Simulation summary

tetragonal Pb3Si (P-4m2, no. 115)
functional: RPBE
volume: 38 Å³ per atom

cubic TaK2SbO6 (Fm-3m, no. 225)
functional: SevenNet-l3i5 (machine-learned potential)
volume: 13 Å³ per atom

Al2PSb (R3m)
functional: MACE-MPA-0 (machine-learned potential)
volume: 25 Å³ per atom

orthorhombic NbTa2N3 (Imm2, no. 44), +1.2% equibiaxial strain in (001)
functional: MACE-MPA-0 (machine-learned potential)
volume: 11 Å³ per atom

zinc-blende ZnS (F-43m, no. 216), -0.75% uniaxial deformation along [111]
functional: PBE+D3(BJ)
volume: 19 Å³ per atom
measured: unstrained ZnS (F-43m): volume 19.09 Å³/atom (diffraction)

orthorhombic ordered Sn0.5Ge0.5C7 (Imm2, no. 44)
functional: GGA-PBE
volume: 8 Å³ per atom

rhombohedral CuSbF4 (R-3m, no. 166)
functional: GGA-PBE
volume: 14 Å³ per atom

rhombohedral Mo2Ti2C3 (R3m, no. 160)
functional: r²SCAN
volume: 11 Å³ per atom

monoclinic Nb2O5 (P2/m, no. 10)
functional: r²SCAN
volume: 14 Å³ per atom
measured: Nb2O5 (C2/c): volume 11.91 Å³/atom (diffraction)

hexagonal AlB5P6 (P-62m, no. 189), at 2 GPa
functional: PBE+D3(BJ)
volume: 15 Å³ per atom

cubic ZnSO4 (F-43m, no. 216)
functional: MACE-MPA-0+D3(BJ) (machine-learned potential)
volume: 20 Å³ per atom
measured: ZnSO4 (Pnma): volume 11.55 Å³/atom (diffraction)

trigonal SnSi5C4Ge2 (P3m1, no. 156), +3% equibiaxial strain in (10-10)
functional: GGA-PBE
volume: 15 Å³ per atom

zinc-blende HgO
functional: PBE+D4
volume: 18 Å³ per atom
measured: HgO (Imm2): volume 16.13 Å³/atom (diffraction)

RbGeI3 (P21/m)
functional: PET-OMat-S (machine-learned potential)
volume: 46 Å³ per atom
measured: RbGeI3 (Pm-3m): volume 43.07 Å³/atom (diffraction)

rock-salt ZrN (Fm-3m)
functional: LAK
volume: 12 Å³ per atom
measured: volume 11.99 Å³/atom (diffraction)

Li4Nb3Mn3Te2O16 (Cm), -2.4% uniaxial strain along [010]
functional: r²SCAN
remark: not the ground state
volume: 12 Å³ per atom

AuCu5Sn4Bi2 (Cm), -2.25% biaxial strain in the (001) plane
functional: r²SCAN
volume: 20 Å³ per atom

tetragonal InYN2 (P4/nmm, no. 129), -0.8% uniaxial deformation along [110]
functional: PET-MAD-S 1.6+D3(BJ) (machine-learned potential)
volume: 13 Å³ per atom

orthorhombic NbTiGe2Si2 (F222, no. 22), -2% uniaxial deformation along [010]
functional: GGA-PBEsol
volume: 15 Å³ per atom

rhombohedral Zn7S4Se3 (R3m, no. 160), +0.8% equibiaxial strain in (0001)
functional: r²SCAN
volume: 21 Å³ per atom

monoclinic Ta2InBiSe8 (P2, no. 3), at 2 GPa
functional: optB88-vdW
volume: 25 Å³ per atom

orthorhombic Mo3Nb (Cmmm, no. 65)
functional: GGA-PBEsol
volume: 16 Å³ per atom

tetragonal ordered Si0.5Ge0.5 (I-4m2, no. 119)
functional: GGA-PBEsol
volume: 21 Å³ per atom

trigonal Pb3Sn3Si2 (P3m1, no. 156)
functional: MACE-MPA-0 (machine-learned potential)
volume: 34 Å³ per atom

perovskite-type Mn4C (Pm-3m, no. 221)
functional: r²SCAN
remark: doubtful
volume: 13 Å³ per atom

NaBiTeSe (P3m1), P3m1 order with 33% unlike pairs
functional: GGA-PBE
volume: 39 Å³ per atom

TiAgGa2 (P4/mmm)
functional: PET-OMat-S (machine-learned potential)
volume: 16 Å³ per atom

rock-salt TaC (Fm-3m)
functional: GGA-PBE
volume: 11 Å³ per atom
measured: volume 11.04 Å³/atom (diffraction)

cubic SnRb2I6 (Fm-3m, no. 225), +1.2% equibiaxial strain in (001)
functional: GGA-PBE
volume: 47 Å³ per atom
measured: unstrained SnRb2I6 (Fm-3m): volume 43.36 Å³/atom (diffraction)

hexagonal ordered Ta0.5Nb0.5N (P-6m2, no. 187), -1.2% equibiaxial strain in (0001)
functional: GGA-PBE
volume: 11 Å³ per atom

cubic PtNi (Pm-3m, no. 221)
functional: LDA
volume: 12 Å³ per atom

omega-phase Ti
functional: r²SCAN
volume: 17 Å³ per atom
measured: Ti (P63/mmc): volume 17.64 Å³/atom (diffraction)